Formula & Symmetry & Case & Theory & Remark & Result & experiment \\
\hline
C2 Mo3 N2 Nb1 & P3m1 & (0001)-plane biaxial strain: +2.4% & r2SCAN+D3(BJ) & - & average volume per atom 10.7 Å3/atom & - \\
indium gallium nitride In$_5$GaN$_6$ & Cm & ε_[001] = -1.6%, uniaxial & LDA & doubtful: the gap is so narrow that the bands may be crossed or inverted & theoretical minimum vertical band gap 0.063 eV & - \\
AgAl & P-6m2 & +1.6% biaxial strain in the (0001) plane & SCAN & - & average volume per atom 16.5 Å3/atom & unstrained AgAl (R-3m): volume = 17.18 Å³/atom (diffraction) \\
cesium rubidium fluoride Cs$_5$RbF$_6$ & P$\bar{3}$m1 & - & PBEsol & - & harmonic average of the effective mass of holes over crystal directions 2.632 m_0; Hill shear modulus 11.16 GPa; Young's modulus (Voigt–Reuss–Hill average) 29.27 GPa; c$_{11}$ 39.80 GPa; c$_{12}$ 17.25 GPa & - \\
manganese cadmium oxide MnCd$_3$O$_4$ & Pm$\bar{3}$m & - & PBE & not the ground state & formation energy per atom -1.05 eV atom⁻¹ & - \\
ordered Na$_{0.8}$Li$_{0.2}$H & I4/mmm & - & r²SCAN & - & bulk modulus B$_0$ 26 GPa & - \\
yttrium scandium tantalum oxide YScTa$_2$O$_8$ & C2 & - & PBE & doubtful & effective mass of electrons 1.41 m_0 & - \\
B2 Mn2 O6 Sr1 & I$\bar{4}$2m & - & r²SCAN & - & magnetic moment per atom 0.00 μB/atom & - \\
lanthanum iron aluminum oxide La$_3$FeAl$_2$O$_9$ & Cmmm & - & PBEsol & - & magnetic moment per atom 0.09 μB/atom & - \\
YGaO3 & R32 & - & MACE-MPA-0 (machine-learned potential) & - & c$_{44}$ 53.51 GPa & - \\
magnesium scandium gallium oxide MgScGaO$_4$ & R3m & - & optB86b-vdW & - & effective mass of electrons 0.43 m_0 & - \\
ordered Ge$_{0.25}$Si$_{0.75}$ & P2$_1$/m & 4.5 GPa & Tersoff (force field) & without LO-TO splitting & highest-frequency Γ mode without LO–TO splitting 561 cm⁻¹ & Ge0.25Si0.75 (diamond-type random alloy, Fd-3m): highest zone-centre phonon = 502 cm⁻¹ (film, 300 K, Raman scattering) \\
copper indium oxide CuInO$_2$ & P4mm & - & PBE & - & unit-cell parameter a 4.002 Å; unit cell dimension c 3.295 Å; density ρ 6.621 g/cm3; avg. NN distance r$_{NN}$ 2.077 Å; minimum distance from Cu to any other atom 2.015 Å & - \\
NaCuCl2 & R-3m & - & LDA & - & average volume per atom 17.4 Å3/atom & - \\
hcp Mg & P6$_3$/mmc & ε_[11$\bar{2}$0] = +0.75%, uniaxial & MACE-MPA-0 (machine-learned potential) & - & average volume per atom 22.8 Å3/atom & unstrained Mg (P63/mmc): volume = 23.79 Å³/atom (diffraction) \\
ordered Sn$_{0.125}$Si$_{0.875}$ & P3m1 & constrained to the GeSi$_7$ lattice & PET-MAD-S 1.6 (machine-learned potential) & - & lowest ω$_{opt}$(Γ) (< 0 if imaginary) 55.11 cm⁻¹ & - \\
ordered Mg$_{0.2}$Zn$_{0.8}$S & Cm & constrained to the CdZn$_4$S$_5$ lattice & PBE & - & theoretical minimum vertical band gap 2.022 eV & - \\
tungsten rhenium selenide WReSe$_4$ & P$\bar{6}$m2 & 1 GPa & LDA & - & density of states N(E) averaged over approximately E$_F$ ± 0.2 eV 0.562 states/eV per atom; largest single-site spin moment (m$_{max}$) 0.000 μ_B & - \\
Al1 As2 B1 Ga2 N2 & P3m1 & - & PBE & - & theoretical E$_g$ 0.00 eV & - \\
ordered In$_{0.625}$Al$_{0.25}$Ga$_{0.125}$S & C2 & - & r²SCAN & - & density ρ 4.192 g/cm3; avg. NN distance r$_{NN}$ 2.460 Å; unit-cell parameter a 11.14 Å; cell length b 6.114 Å; unit cell dimension c 11.11 Å; angle between the a and c axes of the conventional cell 90.04 degrees & - \\
ordered W$_{0.75}$Mo$_{0.25}$B$_2$ & P3m1 & - & PBE & - & average volume per atom 9.2 Å3/atom & - \\
cesium strontium chloride CsSrCl$_3$ & P1 & under +1.5% shear between [100] and [010] & PET-OMat-S (machine-learned potential) & doubtful & E(ε) − E(0) 0.155 meV atom⁻¹; τ 0.091 GPa & - \\
Ge3 Pb3 Si4 & Imm2 & - & MACE-MPA-0 (machine-learned potential) & doubtful: it relaxed to a cell whose proportions differ from the given one's by over 8% & formation energy per atom 0.23 eV atom⁻¹ & - \\
C1 Si1 & Amm2 & biaxially strained by +3% in the (001) plane, cell otherwise fixed & PBEsol & - & theoretical minimum vertical band gap 0.283 eV & unstrained C1 Si1 (cubic, F-43m): smallest direct gap = 6.0 eV (300 K) \\